DFT (PBEsol) run on ZrTiS4 (zirconium titanium sulfide) (P21/m, monoclinic), neutral S vacancy (VS) (next to 1 Ti and 2 Zr), 24-atom cell finished: mean outward shift of the defect site's first shell of neighbours = 0.287 Å, largest shift of a host atom = 0.476 Å
PBEsol+D3(BJ) run on CdMgCl4 (C2/m), sheet, 1 layer finished: electron affinity = 3.68 eV
r2SCAN+rVV10 run on MgCdHgZnTe4 (I-4, tetragonal), neutral Cd vacancy (VCd), 32-atom cell finished: theoretical widest gap near the Fermi level = 1.298 eV, theoretical gap between filled and empty levels = 0.000 eV
optB88-vdW run on LaIn2ScO6 (R3) (remark: doubtful) finished: hole mass (harmonic mean over directions) = 2.381 m_e
r2SCAN meta-GGA run on PtGe2 (Pnnm), (010) surface, 15.5 Å film finished: density of states within about 0.2 eV of the Fermi level = 0.407 states/eV per atom
DFT (PBEsol) run on LaCu2Sn2 (P4/nmm), (100) surface, 8.9 Å film finished: surface energy = 1.09 J/m2
DFT (PBEsol) run on NbN (niobium nitride) (I41md, tetragonal), (110) slab, 17.5 Å film finished: ionization energy = 2.96 eV
DFT (PBE) run on CoAu3 intermetallic (Pm-3m, cubic) (remark: not the ground state; doubtful: it includes the strain energy of another functional's geometry) finished: energy of formation = 0.29 eV/atom
DFT-LDA run on 2H-WSSe, neutral Se vacancy (VSe), 24-atom cell, from the pure elements (remark: doubtful: it includes the strain energy of another functional's geometry) finished: defect formation energy = 3.35 eV
DFT (PBE) run on MgSiN2 (P3m1) finished: lattice constant a = 3.108 Å, lattice constant c = 5.299 Å, density = 3.011 g/cm³, mean distance to the nearest neighbour = 1.793 Å, shortest distance between two atoms = 1.646 Å; vs measured: MgSiN2 (Pna21): density = 3.12 g/cm³ (X-ray density, X-ray powder diffraction)
r2SCAN meta-GGA run on Y2TaNbO8 (yttrium tantalum niobium oxide) (C2, monoclinic) finished: volume = 12.3 Å³/atom
DFT-LDA run on In4GaPAs4 (I-4m2, tetragonal), (100) slab, 8.4 Å film finished: theoretical band gap = 0.78 eV
DFT (PBEsol) run on pyrite PdSe2, (100) slab, 12.6 Å film finished: work function = 4.90 eV; vs measured: PdSe2 (puckered pentagonal layered, Pbca): work function = 4.88 eV (film, 20 layers, Kelvin probe force microscopy)
DFT (PBE) run on InBP2 (R3m, rhombohedral), C substitutional on P (CP) (3-fold site), under -1% of biaxial strain in the (0001) plane (on the ordered crystal's own axes), 1 in 14 finished: mean distance from the doped site to its 3 nearest neighbours = 1.672 Å, change in volume per atom = -1.817 %
DFT (PBE) run on Al7InP6As2 (C2, monoclinic) finished: density = 3.001 g/cm³, mean distance to the nearest neighbour = 2.410 Å, lattice constant a = 23.13 Å, lattice constant b = 5.615 Å, lattice constant c = 5.616 Å, β of the conventional cell = 104.0 °
DFT (PBEsol) run on β-ZrSi (Cmcm, orthorhombic), neutral Si self-interstitial (Si_i), 24-atom cell finished: largest shift of a host atom = 0.447 Å